First-principles data

| Formula | Space group | System | Theory | Remark | Result | observed |
|---|---|---|---|---|---|---|
| chalcopyrite AgAlSe₂ | - | -1% (001) biaxial strain | PBEsol | - | volume 23.9 Å³/atom | unstrained AgAlSe2 (I-42d): volume 23.83 Å³/atom (diffraction) |
| CoCu₃Al₆ | P3m1 | -0.5% uniaxial deformation along [11̄00] | SG4 | - | density of states within about 0.2 eV of the Fermi level 0.194 states/eV per atom | - |
| CsCl-type RhAl | - | -2% (110) biaxial strain | TASK | - | calculated band gap 0.00 eV | - |
| TiNb₃B₄ | Pmm2 | - | RPA@r2SCAN | - | formation energy -0.85 eV/atom | - |
| B19 VPt | - | - | mBEEF | - | volume 13.7 Å³/atom | VPt (P4/mmm): volume 14.08 Å³/atom (diffraction) |
| CsHg₄Bi₃ | P4/mmm | - | HSE06 | - | calculated band gap 0.00 eV | - |
| Pd₂CuSn | Fm3̄m | - | RPA@r2SCAN | - | formation energy -0.49 eV/atom | - |
| Mg3Hg2STe4 | R3m | +1% uniaxial strain along [1-100] | WC | - | volume 32.2 Å³/atom | - |
| Bi₂SO₅ | P1 | - | LC-ωPBE | - | calculated band gap 8.21 eV | - |
| Pd₂PTe₃ | P3̄m1 | - | PBEsol | - | formation energy -0.24 eV/atom | - |
| YGaO₃ | R3c | - | r2SCAN | - | formation energy -2.99 eV/atom | - |
| RbKTiCl₆ | I4̄ | - | PBEsol | doubtful | electron effective mass 2.15 m_e | - |